| Crystal | Symmetry | System | Theory | Remark | Result | lab value |
|---|---|---|---|---|---|---|
| M'-type yttrium tantalate(010) surface | - | 5.5 Å thick layer | LDA | - | EA 3.3 eV | - |
| LaScTa2O8 | Cm, monoclinic | - | MACE-MPA-0 (machine-learned potential) | - | cell volume per atom 14 A^3/atom | - |
| Sc2SeTe2 | R-3m, rhombohedral | freestanding sheet, 3 monolayers | PBE+D2 | - | work function 5.1 eV | - |
| ordered Sc0.5Al0.5N(10-10) surface | R-3m, rhombohedral | 5.3 Å thick layer | PBEsol | - | ionisation energy 4.5 eV | - |
| In3Ga4AlSe8 | P3m1 | - | PET-OMat-S+D3(BJ) (machine-learned potential) | - | enthalpy of formation -0.5 eV/atom | - |
| Li2Al2SiGe3O12 | P1, triclinic | - | SevenNet-0 (machine-learned potential) | - | enthalpy of formation -2.3 eV/atom | - |
| rock-salt HfC | Fm-3m | (110) surface, 11.5 Å film | PET-OMat-S (machine-learned potential) | - | surface formation energy 3.4 J/m^2 | HfC (phase not stated): mean surface energy 1.825 J/m² (1773 K, multiphase equilibrium) |
| ScNbSiGe(010) surface | Pmc21, orthorhombic | 10.4 Å thick layer | MACE-MPA-0 (machine-learned potential) | - | surface formation energy 1.8 J/m^2 | - |
| NbWS2Se2 | P3m1, trigonal | - | r2SCAN+SOC | - | density of states within about 0.4 eV of the Fermi energy 0.371 states/eV per atom | - |
| CdTeMoO6 | P-421m, tetragonal | freestanding sheet, 2 monolayers | PBE+D3(BJ) | - | EA 4.9 eV | - |
| Ti2NbN3 | P-3m1 | (10-10) surface, 7.8 Å film | PBEsol | - | mean distance to the closest neighbouring atom 2.008 Å; film thickness (nucleus to nucleus) 6.729 Å; min. internuclear distance 1.915 Å | - |
| epsilon-indium monoselenide | - | freestanding sheet, 3 monolayers | PBE+D3(BJ) | - | ionisation energy 5.5 eV | - |
| marcasite-type OsP2 | Pnnm | - | r²SCAN | - | unit cell dimension a 5.100 Å; lattice parameter b 5.910 Å; c lattice constant 2.945 Å; ρ 9.436 g/cm³; mean distance to the closest neighbouring atom 2.277 Å; min. internuclear distance 2.237 Å | a = 5.101, b = 5.902, c = 2.918 Å (on the paper's own axes), density 9.47 g/cm³ (orthorhombic) |
| ordered CoGe0.5Si0.5(001) surface | P21, monoclinic | 4.5 Å thick layer | PBEsol | - | mean distance to the closest neighbouring atom 2.272 Å; film thickness (nucleus to nucleus) 3.682 Å; min. internuclear distance 2.204 Å | - |
| HfTaSe4 | C2/m, monoclinic | - | PBE+D3(BJ) | - | average interlayer distance d 6.096 Å | - |
| SnPt4Se10 | C2/m, monoclinic | freestanding sheet, 1 monolayer | PBE+D3(BJ) | - | EA 4.4 eV | - |
| rock-salt cadmium sulfide(001) surface | - | 16.2 Å thick layer | SCAN | doubtful: it includes the strain energy of another functional's geometry | surface formation energy 0.4 J/m^2 | - |
| ScIn4AlN6 | Cm, monoclinic | neutral Cu interstitial defect (Cu_{i}), 36-atom simulation cell, with respect to the elemental phases | MACE-MPA-0 (machine-learned potential) | - | energy of formation 2.9 eV | - |
| ordered Si0.625Ge0.375 | Cm, monoclinic | - | PBEsol | - | enthalpy of formation 0.1 eV/atom | - |
| CsSrBr2Cl | Pm, monoclinic | - | PBEsol | - | average nearest-neighbor distance around Cl (CN = 2) 2.805 Å; average nearest-neighbor distance around Br (CN = 2) 2.974 Å | - |
| calcium iridate | Cmcm, orthorhombic | neutral O monovacancy (V_{O}) (5-fold site), 30 atoms per supercell | PBEsol | - | maximum host-atom displacement 0.115 Å | - |
| S | P3121 | under +1.5% of biaxial strain in the (0001) plane | LDA | - | unit cell dimension a 4.392 Å; c lattice constant 4.349 Å | - |
| quartz (silica) | P3221, trigonal | neutral native O interstitial (O_{i}), 27 atoms per supercell | HSE06@PBE | - | calculated largest energy gap near the Fermi level 7.109 eV; calculated gap between the highest occupied and lowest unoccupied levels 7.109 eV | undoped SiO2 (quartz, P3121): band gap 9.0 eV (approximate) |
| bismuth disulfide(001) surface | C2/m, monoclinic | 22.0 Å thick layer | PBEsol | - | calculated min. direct gap 1.184 eV | - |